formula, space group, case, theory, remark, result, lab value
InGa2P3, I-4m2, -, PBEsol, -, hole eff. mass (directional harmonic avg.) 0.181 m₀, -
PbCdSe2, #187, -, PBE+D3(BJ), doubtful, electronic density of states near the Fermi level (within about 0.2 eV) 0.039 states/eV per atom, -
CrAl3O6, #146, external pressure of 6 GPa, HSE06, -, calculated bandgap 5.45 eV, -
PbSb2O6-type calcium metaantimonate, -, -, HSE06@PBE, -, calculated bandgap 4.64 eV, band gap = 3.6 eV (layered structure)
YGaAlN3, Cm, -, mBJ, -, hole eff. mass (directional harmonic avg.) 1.317 m₀, -
CsK2NiF5, #127, -, PBE+U, -, maximum spin magnetic moment on a single atom 1.780 Bohr magnetons, -
Co4HfZrSi4, Cmmm, +3% uniaxial strain along [010], MACE-MPA-0 (machine-learned potential), -, "ΔE vs. the undeformed cell 6.521 meV per atom; σ (uniaxial, tension positive) 5.174 GPa", -
wurtzite cadmium(II) selenide, #186, -, PBE, -, mean atomic volume 29.8 A^3/atom, volume = 28.05 Å³/atom (diffraction)
SrYCo4C4, #22, (001) in-plane biaxial strain of -1%, PET-OMat-S (machine-learned potential), -, mean atomic volume 11.5 A^3/atom, -
WMoO4, -, sheet, PBEsol, -, VBM depth below vacuum 6.54 eV, -
HgZn3S3Se, #156, +2% strain applied along the [1-100] axis, optB88-vdW, -, CBM effective mass 0.12 m₀, -
Hf2ZrTiS8, -, sheet, r²SCAN, -, VBM depth below vacuum 6.48 eV, -
molybdenum monophosphide, #194, initialized in the P63/mmc phase, PW91, -, electronic density of states near the Fermi level (within about 0.4 eV) 0.415 states/eV per atom, -
SrV2Al2O7, P1, -, r²SCAN, -, maximum spin magnetic moment on a single atom 1.820 Bohr magnetons, -
cubic indium monoarsenide, #216, -, LDA, -, bulk modulus K 59 GPa, bulk modulus = 60 GPa (zincblende)
cotunnite-type barium dihydride, -, +2.4% strain applied along the [100] axis, PBEsol, -, static relative permittivity 10.6, -
SnSiO4, #3, +1.5% strain applied along the [010] axis, PET-OMat-S (machine-learned potential), -, mean atomic volume 16.0 A^3/atom, -
strontium monoxide, #194, initial structure: wurtzite, PBE+D3, -, E_form -2.72 eV per atom, "SrO (NaCl type, Fm-3m): formation enthalpy = -592 kJ/mol (298 K)"
Na2HgI4, I-4, -, r²SCAN, -, CBM effective mass 0.55 m₀, -
Fe3SeO6, #2, -, PBE+U, -, total magnetic moment per atom 0.00 μ_B/atom, -
low cristobalite (silicon(IV) oxide), -, +1% strain applied along the [110] axis, PBE, -, "ΔE vs. the undeformed cell 0.175 meV per atom; σ (uniaxial, tension positive) 0.575 GPa", -
LiCaGaAs2, #156, -, PBEsol, doubtful, G_Hill 31.77 GPa; Young's modulus (Voigt–Reuss–Hill average) 78.99 GPa; C11 93.50 GPa; C12 36.08 GPa; C13 26.94 GPa; C33 95.04 GPa, -
TiNb3C2N2, #156, -, r²SCAN, -, mean atomic volume 11.0 A^3/atom, -
HgZnSeTe, #160, (0001) in-plane biaxial strain of +1.2%, PBE, without LO-TO splitting, top zone-centre optical mode 192 1/cm, -
In5GaTe6, -, ultrathin sheet, PBEsol, -, E_vac − E_CBM 3.90 eV, -
In3GaSe4, #121, -, PET-MAD-S 1.6 (machine-learned potential), -, E_form -0.57 eV per atom, -
Pb3SiSe, P3m1, -, PBE, -, bulk modulus K 20 GPa, -
L12 Fe3Pt, #221, external pressure of 12 GPa, PBE, -, lowest optical-branch frequency at the BZ center (negative for an imaginary mode) 148.3 1/cm, -
NbCo3, #221, at the lattice parameters of NbRu3, RPBE, -, electronic density of states near the Fermi level (within about 0.2 eV) 1.047 states/eV per atom; average Fermi velocity 1.985 10⁵ m/s; spin polarization around the Fermi energy -93.27 %; maximum spin magnetic moment on a single atom 0.823 Bohr magnetons, -
rhombohedral elemental antimony, #166, external pressure of 0.5 GPa, PBEsol, -, mean atomic volume 29.5 A^3/atom, "Sb (R-3m) at ambient pressure: volume = 29.96 Å³/atom (4 K, diffraction)"
barium ferroniobate, #123, "P4/mmm configuration, 33% heteroatomic pairs", TPSS, -, calculated bandgap 0.00 eV, -
h-LuFeO3, #185, -2.4% strain applied along the [0001] axis, PBE, -, lattice parameter a 6.102 angstrom; length of lattice vector c 11.12 angstrom; crystallographic density Dx 7.745 g/cm³; mean nearest-neighbour (NN) spacing 1.975 angstrom; shortest center-to-vertex distance in the Lu coordination polyhedron 2.217 angstrom; maximum first-shell Lu–neighbour separation r_max 2.324 angstrom, "unstrained LuFeO3 (P63cm): a = 5.965, c = 11.702 Å; unstrained LuFeO3 (Pnma): density = 8.46 g/cm³ (single crystal, X-ray density, X-ray diffraction)"